H|Si2|Cl at +1% strain with 16×10¹² holes per cm² by our DFT code (LDA, charged gate) => Stark shift of the band gap -29 meV, gate bias -1.63 V, capacitive equivalent thickness 1.70 nm
Fe2AlB2 in Cmmm, interstitial H by r2SCAN meta-GGA => binding energy E_b of one inserted H atom -0.67 eV, relaxation volume Ω_rel of an interstitial hydrogen atom 2.5 Å^3, net cell magnetic moment change ΔM for one added H atom 0.46 μ_B
CAN-type AlPO4 at 440 K and 3 bar, 10% SF6 in N2, emptied to 0.02 bar by VASP (PBE-TS) => working capacity ΔN 0.341 mmol/g, desorption percentage 35.3 %
BaCuBi in P63/mmc, (10-12) surface by r²SCAN+rVV10 => specific surface energy 0.7 J m-2
TlAlO2 in No. 122 by HSE06 hybrid DFT => computed band gap E_g 3.7 eV
magnesium dichloride in No. 122 by r2SCAN meta-GGA => computed minimum direct band gap 6.06 eV; vs experiment: MgCl2 (R-3m): band gap 7.5 eV (estimated from Cl K X-ray emission and absorption spectra)
lithium carbodiimide in No. 139 by r²SCAN+rVV10 => D_calc 1.56 g/cc, ΔE vs. competing phases -354 meV per atom, cohesion energy 4.89 eV per atom; vs experiment: density 1.51 g/cm³ (tetragonal)
Mn(difluoropyrazine)[Pt(CN)4] at +0.9% strain by r²SCAN-D4 => SO2 binding strength 63.3 kJ/mol, CO2 binding strength 35.1 kJ/mol, limiting pore diameter 4.1 angstrom, porosity 53.4 %
KVO3·H2O in No. 33, compare: mixture by RPBE against the same mixture => RPBE formation energy with respect to the mixture of competing phases 39 meV per atom
Cs4IBr3 in P4/mmm by r²SCAN+rVV10 => atomic volume 41 Å3/atom
Cs3Ta6Sn2Sb8 in No. 166 by r²SCAN+rVV10 => atomic volume 30 Å3/atom
Na3HoCl6 in P21/c, (001) surface by r²SCAN+rVV10 => CO adsorption energy with the functional used in this calculation -0.29 eV